DFT results

* Pt₈Ge₃Si₅ (#6), neutral nitrogen interstitial, 32-atom supercell, referenced to the pure elements: GGA-PBE formation enthalpy 2.1 eV
* SiGeO₄ (#173): rigid-ion Morse (force field) (remark: doubtful) volume per atom 19 Å3/atom
* Y₃In₃AlGaN₈ (#8): SevenNet-0+D3(BJ) (machine-learned potential) maximum zone-centre phonon frequency ω_max of the modelled cell 589.0 cm-1
* Ni₂GeSi (#11): PW91 (remark: doubtful: it includes the strain energy of another functional's geometry) heat of formation -0.4 eV per atom
* Fe-Co compound FeCo₂ (#164): GGA-PBEsol mean density of states in a window of roughly ±0.2 eV centred on E_F 1.007 states/eV per atom, mean magnitude of the group velocity on the Fermi surface 3.054 10⁵ m/s, spin polarisation of the electronic states near the Fermi level -67.59 %, largest on-site spin moment 2.559 Bohr magnetons
* B2 MgAu (#221), neutral gold vacancy, periodic cell with 32 atoms: GGA-PBE mean density of states in a window of roughly ±0.4 eV centred on E_F 0.292 states/eV per atom
* SnSiO₄ (#65), substitutional aluminum on the tin site, substituted fraction x = 1/8: GGA-PBEsol unit-cell edge length a 6.237 Å, cell length b 6.416 Å, unit cell dimension c 2.926 Å, average distance from the dopant site to its 6 nearest neighbors 1.929 Å, relative change in volume per atom -1.681 %
* α-CaH₂, substitutional copper on the calcium site, substituted fraction x = 1/8: r2SCAN meta-GGA net spin magnetisation per cell 0.999 Bohr magnetons, largest on-site spin moment 0.332 Bohr magnetons
* CoCu (P-6m2), (11-20) surface, 7.4 Å film: GGA-PBEsol mean NN distance 2.360 Å, geometric slab thickness excluding atomic radii 6.150 Å, minimum nearest-neighbour distance 2.296 Å
* hexagonal HfB₂, neutral oxygen interstitial, in the boron-rich limit, using a cell of 24 atoms: SCAN (remark: doubtful: it includes the strain energy of another functional's geometry) formation enthalpy 1.8 eV
* MgInAlO₄ (magnesium indium aluminum oxide) (#160), (112̄0) facet, slab thickness = 8.3 Å: PBE+D3(BJ) theoretical band-gap energy 1.8 eV
* Ge₂STe (#8), (010) facet, slab thickness = 8.0 Å: DFT-LDA theoretical band-gap energy 0.8 eV
* Pd5InP (P4/mmm), As substituting for P, 25% As: optB88-vdW mean density of states in a window of roughly ±0.4 eV centred on E_F 0.221 states/eV per atom
* PbCl₂ (lead chloride), two-dimensional (2D) nanosheet: RPBE ionisation energy 7.2 eV
* InGa₅P₆ (indium gallium phosphide) (#8), neutral phosphorus vacancy (site 4 of 4), 36-atom supercell, referenced to the pure elements: r2SCAN meta-GGA (remark: doubtful: it includes the strain energy of another functional's geometry) formation enthalpy 4.0 eV
* Ru-Al compound RuAl₂ (#139), (100) facet, slab thickness = 7.9 Å: GGA-PBE surface energy 2.4 J m⁻²
* HfTiC₂ (hafnium titanium carbide) (#123), (110) facet, slab thickness = 8.9 Å: LDA (VWN) mean density of states in a window of roughly ±0.2 eV centred on E_F 0.179 states/eV per atom
* NbW₂MoSe₈ (niobium tungsten molybdenum selenide) (#25): r2SCAN+D3(BJ) unit-cell edge length a 3.342 Å, cell length b 12.92 Å, unit cell dimension c 5.787 Å
* Hf₂Zr₆C₃N₅ (#5): PBE+rVV10L mean density of states in a window of roughly ±0.4 eV centred on E_F 0.256 states/eV per atom
* Ag₂TaSbO₆ (#148): MACE-MPA-0 (machine-learned potential) Debye temperature from elastic wave velocities 426.2 K
* Sc-Li-Sn compound ScLiSn (#216): GGA-PBEsol mean density of states in a window of roughly ±0.4 eV centred on E_F 0.235 states/eV per atom
* AlB2-type MgB₂, (112̄0) facet, slab thickness = 6.2 Å: GGA-PBE mean density of states in a window of roughly ±0.2 eV centred on E_F 0.315 states/eV per atom
* Hf-Zr compound HfZr₃ (#44): GGA-PBE average nearest-neighbor distance around Zr (CN = 12) 3.200 Å
* hexagonal Ni₃Sn, (0001) facet, slab thickness = 6.3 Å: GGA-PBEsol surface energy 1.7 J m⁻²
* α-quartz GeO2 (P3221), (0001) surface, 5.8 Å film: r2SCAN meta-GGA theoretical direct band gap 2.532 eV [observed: bulk GeO2 (hexagonal, quartz type, P3121): band gap 6.6 eV]
* wurtzite GaP (P63mc), (10-10) surface, 6.6 Å film: DFT-LDA theoretical direct band gap 1.518 eV [observed: GaP (P63mc): band gap 2.19 eV (nanostructure, film, 10 K, photoluminescence excitation)]
* I₃ClF₁₂ (#8): DFT-LDA (remark: doubtful: it includes the strain energy of another functional's geometry) enthalpy of mixing ΔH_mix from the Cmc21 end members IF₃ and ClF₃ 12.88 meV/atom
* TaVC₂ (tantalum vanadium carbide) (#166): PET-MAD-S 1.6 (machine-learned potential) volume per atom 10 Å3/atom
* YSc₄AlN₆ (yttrium scandium aluminum nitride) (#12): PET-MAD-S 1.6 (machine-learned potential) polycrystalline transverse sound velocity 5.590 km/s, Debye temperature from elastic wave velocities 815.4 K
* Al₂PAs (#160), neutral aluminum vacancy (next to 1 As and 3 P), +1.2% biaxial strain in the (0001) plane (cubic {111}), 52-atom supercell, referenced to the pure elements: SevenNet-0 (machine-learned potential) formation enthalpy 3.0 eV
* Pt-Pd-Sn compound PtPdSn₈ (#21): PET-OMat-S (machine-learned potential) heat of formation -0.3 eV per atom
* Li₂AuAlAs₂ (lithium gold aluminum arsenide) (#160): revPBE+D3(BJ) (remark: doubtful: it includes the strain energy of another functional's geometry) heat of formation -0.4 eV per atom